Simulation summary

1. Sc₂BiO₂ (space group I4/mmm), at the lattice parameters of Y₂BiO₂: DFT-PBEsol calculated bandgap energy 0.0 eV
2. AlSiP (space group P3m1), -4.5% biaxial strain parallel to (0001): PBEsol+D3(BJ) calculated bandgap energy 0.2 eV
3. zinc tin arsenide (ZnSnAs₂) (space group P-4m2), at the lattice parameters of ZnSnP₂: DFT-PBEsol (remark: doubtful: the gap is so narrow that the bands may be crossed or inverted) calculated bandgap energy 0.1 eV; vs expt.: unstrained ZnSnAs2 (I-42d): band gap = 0.73 eV
4. BaBi₂O₄ (space group R-3m): evGW0@r²SCAN calculated bandgap energy 3.4 eV
5. La₄Ni₃PtBi₄ (space group P-43m): HISS+SOC (remark: doubtful: the gap is so narrow that the bands may be crossed or inverted) calculated bandgap energy 0.1 eV
6. Ba₂Ga₃Sn (space group Pmm2): PBEsol+D3(BJ) calculated bandgap energy 0.0 eV
7. TaMo₃CN (space group Imm2): HSEsol+SOC calculated bandgap energy 0.0 eV
8. PdNiAgIn₂ (space group P3m1), at 4 GPa: DFT-HSE06 calculated bandgap energy 0.0 eV
9. Al₄P₂AsSb (space group P-42m): DFT-HSE06 calculated bandgap energy 1.2 eV
10. Al₂Ga₂S₅Se (space group C2): DFT-HSE06 calculated bandgap energy 2.1 eV
11. ErFe₂Si₂ (space group I4/mmm), +2% biaxial strain parallel to (001): DFT-r2SCAN calculated bandgap energy 0.0 eV
12. WSTe (space group R3m): GW (G0W0@PBE) calculated bandgap energy 0.9 eV
13. InSnSb (space group F-43m), on the lattice of AgSnSb: HISS+SOC calculated bandgap energy 0.0 eV
14. BaSrCa₂O₂Te₂ (space group P3m1), +3.6% biaxial strain parallel to (0001): DFT-PBEsol calculated bandgap energy 2.2 eV
15. NbMo₇ (space group Im-3m): DFT-HSE06 calculated bandgap energy 0.0 eV
16. ordered Sn₀.₁Ge₀.₃Si₀.₆ (space group R3m), -1.2% biaxial strain parallel to (0001): AM05 calculated bandgap energy 0.0 eV
17. Mo₄AlC₂As (space group P-6m2): HISS+SOC calculated bandgap energy 0.0 eV
18. FeV₂S₆ (space group C2/m): rVV10 calculated bandgap energy 0.0 eV
19. alpha-magnesium chloride (space group R-3m), shear strain of +3.6% between the [1-100] and [11-20] directions: SOGGA11-X calculated bandgap energy 8.9 eV; vs expt.: unstrained MgCl2 (R-3m): band gap = 9.2 eV
20. HfMo₃S₆Te₂ (space group P3m1): HSE06+D3(BJ) calculated bandgap energy 0.0 eV
21. MoCu₃ (space group Pmmm): PBEsol+DMFT calculated bandgap energy 0.0 eV
22. Ag4SrPbO4 (space group C2): RS-DDH+SOC calculated bandgap energy 2.7 eV
23. ordered Cd₀.₂₅Zn₀.₇₅Se (space group R3m), at 3 GPa: DD-r²SCANH calculated bandgap energy 2.4 eV; vs expt.: Cd0.25Zn0.75Se (alloy, F-43m): band gap = 2.46 eV (film, 15 K, photoluminescence)
24. Ba₂BiSbO₂Te₃ (space group Cm): DFT-HSE06 calculated bandgap energy 1.4 eV